DFT results

With DFT (r2SCAN), we obtain for WMoCGe (P3m1) a calculated E_gap of 0.00 eV. Measurements on Li3Sb (Fm-3m) find a band gap of 1.25 eV (β). With DFT (PBE), we obtain for β-lithium antimonide a calculated E_gap of 0.71 eV. Measurements on unstrained CaO (Fm-3m) find a band gap of 6.9 eV (direct, from optical data). Calculations on B1 calcia (uniaxial [001] strain of +3%, laterally clamped) with DFT-LDA yield a calculated E_gap of 3.43 eV. With GW (G₀W₀@PBE), we obtain for antifluorite beryllium carbide (uniaxial [111] strain of +1.6%, laterally clamped) a calculated E_gap of 1.91 eV. Calculations on ScAlN2 (R3m) with GLLB-SC yield a calculated E_gap of 5.49 eV. Experiment gives PbTe (rock salt, Fm-3m) a band gap of 0.32 eV (300 K, earlier experiment). With DFT-LDA, we obtain for lead(II) telluride (P-6m2) a calculated E_gap of 0.00 eV. With DFT (PBEsol), we obtain for ε-ZrH2 (I4/mmm) (-3.6% uniaxial strain along [100]) a calculated E_gap of 0.00 eV. Experiment gives Pb (Fm-3m) a band gap of 0 eV (a metal, no gap). Calculations on fcc metallic lead with DFT (PBE) yield a calculated E_gap of 0.00 eV.